{"formula": "double perovskite barium magnesium tungstate", "sg": "Fm-3m", "xc": "r²SCAN", "volume [A^3/atom]": 13.3, "lab value": "volume 13.32 Å³/atom (diffraction)"}
{"formula": "HgW₂S₄", "sg": "R32", "xc": "HSE", "calculated band gap [eV]": 0.00}
{"formula": "Ba₃La₉O₁₅N", "sg": "Pm", "xc": "r²SCAN", "total magnetic moment per atom [Bohr magnetons per atom]": 0.00}
{"formula": "Ni₅AlTe₂", "sg": "I4/mmm", "xc": "GGA-PBEsol", "total magnetic moment per atom [Bohr magnetons per atom]": 0.00}
{"formula": "AgZn₂InSe₄", "sg": "I-42m", "xc": "HSE", "calculated band gap [eV]": 1.49}
{"formula": "SrMn₄(PO₄)₆", "sg": "R-3", "xc": "r2SCAN+U", "shear modulus G [GPa]": 63, "Young modulus [GPa]": 149}
{"formula": "(100)-oriented TiCoGa₅ surface", "sg": "P4/mmm", "case": "no spin", "xc": "r²SCAN", "γ_surf [J/m2]": 1.15}
{"formula": "NiP (nickel monophosphide)", "sg": "Pbca", "xc": "r²SCAN", "formation enthalpy [eV atom⁻¹]": -0.47}
{"formula": "InAlS₃", "sg": "Cc", "xc": "HSE", "calculated minimum direct band gap [eV]": 2.82, "density [g/cm3]": 3.16, "formation energy ΔE_cp relative to the most competing phases [meV per atom]": 35}
{"formula": "double perovskite strontium aluminum tantalate", "sg": "Fm-3m", "xc": "DD-r2SCANH with spin-orbit coupling", "DD-r²SCANH direct–fundamental gap difference E_g,dir − E_g [eV]": 0.00}
{"formula": "Ir₁₅Ga₁₆", "sg": "Fm-3m", "xc": "r²SCAN", "compression modulus [GPa]": 236}
{"formula": "ZrTi₂O₆", "sg": "Pnma", "xc": "r²SCAN", "volume [A^3/atom]": 10.6}